Simulation summary

At the GGA-PBE level, orthorhombic MnTiGe (Ima2) shows a largest local magnetic moment (spin contribution) of 2.200 μB.
At the GGA-PBEsol level, orthorhombic Zn2Mg2OF6 (Pmmn) shows a conduction-band effective mass of 0.45 m_0.
According to WC, orthorhombic TaBiBa2O6 (Amm2) (lattice parameters set to Pb2BiTaO6 values) has a computed band gap of 1.28 eV. In experiments on TaBiBa2O6 (R-3), the band gap is 3.2 eV (film, 40 nm, optical absorption).
According to GGA-PBEsol, monoclinic Al2Ga2InYP6 (Cm) ((010) in-plane biaxial strain of -2.4%, no out-of-plane cell relaxation) has an avg. NN distance r_NN of 2.357 angstrom, a shortest Al–neighbor distance in the first coordination shell of 2.298 angstrom and a longest Al bond length in the first coordination shell of 2.416 angstrom.
According to PBE+D3(BJ), trigonal ordered Mg0.5Zn0.5Te (P3m1) (+0.8% isotropic strain within the (0001) plane) has a volume of 30.8 Å³ per atom.
According to LAK, monoclinic Na2H8AsPO10 (Pm) (at a pressure of 6 GPa) (remark: doubtful: the cell isn't fully relaxed) has a conduction-band effective mass of 0.60 m_0.
According to r²SCAN, trigonal ordered Ga0.5Al0.5N (P3m1) (+0.75% isotropic strain within the (11-20) plane) has an orientationally averaged effective hole mass (harmonic average) of 0.684 m_0, an E_strained − E_unstrained of 1.715 meV/atom and an average in-plane stress (σ_xx + σ_yy)/2 (tensile > 0) of 3.111 GPa.
At the PET-OMat-S (machine-learned potential) level, rhombohedral Al2CeCaO6 (R32) (at a pressure of 2 GPa) shows a volume of 10.4 Å³ per atom.
At the WC level, α-quartz silica (P3221) (remark: without LO-TO splitting) shows an ω_max(Γ) of 1093 cm^-1. As measured, it has a highest zone-centre phonon of 1157 cm⁻¹ (1.5 K, infrared reflectivity fit).
According to vdW-DF-cx, HfZrSnS6 (P3m1) (+2.25% biaxial strain in the (0001) plane) has a computed band gap of 0.71 eV.
At the GGA-PBEsol level, rhombohedral GaAg2Ba (R-3m) shows a density of states within about 0.2 eV of the Fermi energy of 0.555 states/eV per atom and a Fermi-surface average of v_F of 5.630 10⁵ m/s.
According to GGA-PBEsol, monoclinic GaAlCs2S4 (C2) has an orientationally averaged effective hole mass (harmonic average) of 1.939 m_0.
At the DFT-LDA level, orthorhombic Ge2SbSe2I3 (Cmcm) shows an orientationally averaged effective hole mass (harmonic average) of 1.483 m_0.
At the GGA-PBE level, tetragonal copper indium telluride (CuInTe2) (P4/mmm) shows a density of states within about 0.2 eV of the Fermi energy of 0.518 states/eV per atom, a Fermi-surface average of v_F of 6.745 10⁵ m/s, a G_Hill of 25.68 GPa, a Young's modulus (Voigt–Reuss–Hill average) of 66.38 GPa and a relative energy vs. the P3m1 polymorph of 190.7 meV/atom. When CuInTe2 (chalcopyrite, I-42d) is measured, the Young's modulus is 64 GPa (ultrasound).
According to GGA-PBE, tetragonal Al2CoIr (P4/mmm) (-2% [110] uniaxial strain) has a net magnetization of 0.06 μB/atom.
According to MS2, Ag (R-3m) (at 2 GPa) has a density of states within about 0.2 eV of the Fermi energy of 0.278 states/eV per atom and a Fermi-surface average of v_F of 12.95 10⁵ m/s.
At the GGA-PBEsol level, orthorhombic WTi (Cmmm) shows a density of states within about 0.2 eV of the Fermi energy of 1.355 states/eV per atom and a Fermi-surface average of v_F of 4.166 10⁵ m/s.
At the PET-OMat-S (machine-learned potential) level, ZrVN2 (R-3m) shows a volume of 10.5 Å³ per atom.
According to PET-MAD-S 1.6 (machine-learned potential), tetragonal Ga2InNSb2 (I-4m2) has a volume of 23.5 Å³ per atom.
According to revPBE+D3(BJ), monoclinic Sn2GeSiO8 (P2/m) (+4.5% isotropic strain within the (001) plane) has a volume of 11.0 Å³ per atom.
At the GGA-PBE level, tetragonal Co2RuIr (P4/mmm) shows a density of states within about 0.2 eV of the Fermi energy of 1.275 states/eV per atom, a Fermi-surface average of v_F of 3.938 10⁵ m/s, a spin polarisation in the vicinity of the Fermi level of -6.89 %, a largest local magnetic moment (spin contribution) of 0.869 μB, a ħω_p (directional average) of 7.331 eV and a Drude plasma frequency for light polarized in the basal plane of 7.400 eV.
At the GGA-PBEsol level, ScCu2GaO4 (P312) (+3% biaxial strain in the (0001) plane) shows a (0001) out-of-plane strain of -1.556 %.
According to GGA-PBE, monoclinic PtNi (P2) (+0.8% [001] uniaxial strain) has a longest Ni bond length in the first coordination shell of 2.757 angstrom and a mean lateral strain ε_lat of -0.241 %.
At the DFT-LDA level, tetragonal nickel(II) sulfide (NiS) (P4/nmm) shows a density of states within about 0.2 eV of the Fermi energy of 1.028 states/eV per atom and a Fermi-surface average of v_F of 3.453 10⁵ m/s.
At the GGA-PBE level, rhombohedral ordered NaCl0.5I0.5 (R-3m) shows a D_calc of 3.007 g/cc, an avg. NN distance r_NN of 3.007 angstrom, a length of lattice vector a of 4.329 angstrom, a lattice parameter c of 21.27 angstrom and a mean distance d_avg of the 6 nearest atoms from the Na site of 3.069 angstrom.
According to GGA-PBE, hexagonal Cu2Si (P63/mmc) (at a pressure of 6 GPa) has a length of lattice vector a of 4.062 angstrom, a lattice parameter c of 5.129 angstrom, a D_calc of 7.034 g/cc, an avg. NN distance r_NN of 2.418 angstrom and a mean distance d_avg of the 11 nearest atoms from the Si site of 2.564 angstrom.
At the GGA-PBEsol level, WMoN2 (P-3m1) shows an E_form of -0.53 eV atom⁻¹.
At the PET-OMat-S (machine-learned potential) level, orthorhombic NiPdPtCo (Pmmm) shows a volume of 13.3 Å³ per atom.
According to PET-MAD-S 1.6 (machine-learned potential), orthorhombic Cd4IrSr (Pmma) (remark: without LO-TO splitting) has an ω_max(Γ) of 197 cm^-1.
At the rev-vdW-DF2 level, AlBN2 (Cm) (at 12 GPa) shows a conduction-band effective mass of 1.12 m_0.
According to PET-OMat-S (machine-learned potential), Nb2W3C2N3 (Pm) has a volume of 10.7 Å³ per atom.
At the HSEsol level, cubic Ca3PBi (Pm-3m) shows a computed band gap of 0.62 eV.